Simulation summary

With MACE-MPA-0 (machine-learned potential), we obtain for HfCrIr₆ in #123 a formation energy of -0.49 eV atom⁻¹.
Calculations on Sc₂SnN in #194 with PBEsol yield a density of states within about 0.2 eV of the Fermi energy of 0.310 states/eV per atom, a polycrystalline shear modulus in the Voigt-Reuss-Hill approximation of 81.03 GPa, an isotropic Young's modulus in the Voigt–Reuss–Hill (VRH) scheme of 197.6 GPa, an elastic tensor component C11 of 232.2 GPa, an elastic tensor component C12 of 66.38 GPa and an elastic tensor component C13 of 57.66 GPa.
With r²SCAN, we obtain for LaTa₂Sn₂ in #139 a volume per atom of 24.1 Å³ per atom.
With r²SCAN, we obtain for MgScAl6 in P4/mmm (+0.5% biaxial strain in the (001) plane) a volume per atom of 17.3 Å³ per atom.
Calculations on Ba₂Ca₄TiO₈ in #139 with rigid-ion Morse (force field) yield a volume per atom of 16.5 Å³ per atom.
With HSE06, we obtain for Zr5Se4 in I4/m a density of states within about 0.2 eV of the Fermi energy of 0.533 states/eV per atom.
Calculations on cubic silver(I) phosphate (+0.75% isotropic strain within the (001) plane) with HSE06 yield a theoretical band-gap energy of 1.78 eV.
Calculations on cubic double perovskite barium ferromolybdate with WC yield a net magnetic moment μ of 0.40 μB/atom. In experiments on it, the saturation moment per atom is 0.39 μB (powder, 5 K, SQUID magnetometry at 5 T).
Calculations on C₈O₄S₂ in #29 with rVV10 yield a volume per atom of 14.0 Å³ per atom. Experiment gives it a volume of 14.67 Å³/atom (diffraction).
With r²SCAN, we obtain for Ti3NbFe in C2/m (at 4 GPa) a longest Fe–X distance (X = first-shell neighbor) of 2.590 angstrom and a relative change in volume ΔV/V0 of -2.531 %.
With PBEsol, we obtain for a two-dimensional (2D) nanosheet of HfSn₂S₆ a directionally averaged hole effective mass (harmonic mean) of 0.355 m_0.
With HSE06+BSE, we obtain for CaO (calcia) in #194 a binding energy Eb of the lowest-energy direct exciton of 0.817 eV, an energy of the first bright exciton of 4.513 eV, a strong-absorption onset (α = 10 μm⁻¹) of 4.403 eV, a R(589 nm) of 11.07 % and a refractive index at 589 nm of 1.998. Experimentally, CaO (lime, Fm-3m) has a refractive index of 1.84 (average index).
With r²SCAN, we obtain for GdNaS₂ in #166 a volume per atom of 23.1 Å³ per atom. As measured, it has a volume of 23.11 Å³/atom (304 K, diffraction).
Calculations on NiTi₂S₄ in #12 (P = 2 GPa) with PBEsol yield a volume per atom of 15.0 Å³ per atom.
Calculations on Ga₂B₄N₅P in #156 (same cell size and shape as Al₂B₄N₅P) with SCAN (remark: doubtful) yield a density of states within about 0.4 eV of the Fermi energy of 0.189 states/eV per atom.
With PBEsol, we obtain for Sr₃Ca₅Ni₂S₁₂ in #155 (-1.6% isotropic strain within the (112̄0) plane) a theoretical lowest direct bandgap of 0.238 eV.
With PET-OMat-S+D3(BJ) (machine-learned potential), we obtain for CuAgSbO₃ in #7 a volume per atom of 13.3 Å³ per atom.
With rMS-RPBEl, we obtain for SrO2 in Pnma (at 10 GPa) (remark: doubtful) a directionally averaged hole effective mass (harmonic mean) of 2.019 m_0.
Calculations on LiSr2RuO6 in I4/m with WC yield a net magnetic moment μ of 0.00 μB/atom.
Calculations on SrCu2O2 in I41/amd (+1.5% uniaxial strain along [110]) with PBEsol yield a volume per atom of 14.4 Å³ per atom.
Calculations on Cr₂B (dichromium boride) in #140 (P = 4.5 GPa) with LDA yield a volume per atom of 8.8 Å³ per atom. Measurements on Cr2B (I4/mcm) at ambient pressure find a volume of 9.67 Å³/atom (diffraction).
Calculations on InCuPbS₃ in #63 with PET-OMat-S (machine-learned potential) yield a formation energy of -0.41 eV atom⁻¹.
With TASK, we obtain for SnZrO₃ in #38 a conduction-band effective mass of 0.39 m_0.
Calculations on Hf₂V₂CN₃ in #65 with r²SCAN yield a density ρ of 10.16 g/cc, a mean nearest-neighbour (NN) spacing of 2.109 angstrom, a cell length a of 6.186 angstrom, a b of 8.751 angstrom, a unit-cell edge length c of 3.098 angstrom and a mean bond length between the Hf site and its 6 nearest neighbours of 2.189 angstrom.
Calculations on Nb₆FePd in #200 with HSE06 yield a theoretical band-gap energy of 0.00 eV.
With r²SCAN, we obtain for DyCuOSe in P4/nmm (-1.5% biaxial strain in the (100) plane) a maximum atom-resolved spin moment of 4.805 μB.
Calculations on CaCuSb₂ in #129 with HSEsol yield a theoretical band-gap energy of 0.00 eV.
Calculations on Cu₂Ga₂S₃Te in #5 with MACE-MPA-0 (machine-learned potential) yield a volume per atom of 21.3 Å³ per atom.
Calculations on KIrAu3C6N6 in P312 with LDA yield a density of states within about 0.4 eV of the Fermi energy of 0.252 states/eV per atom.
With HSE06+D3, we obtain for SbCl₅ (antimony pentachloride) in #194 (P = 0.5 GPa) a volume per atom of 31.1 Å³ per atom. As measured, SbCl5 (P63/mmc) at ambient pressure has a volume of 32.43 Å³/atom (diffraction).
With SCAN, we obtain for Cd3SbI3 in Pm-3m a density of states within about 0.2 eV of the Fermi energy of 0.266 states/eV per atom.
With rVV10, we obtain for C₂₈H₁₆N₂ in #15 (P = 1.5 GPa) a theoretical lowest direct bandgap of 1.472 eV.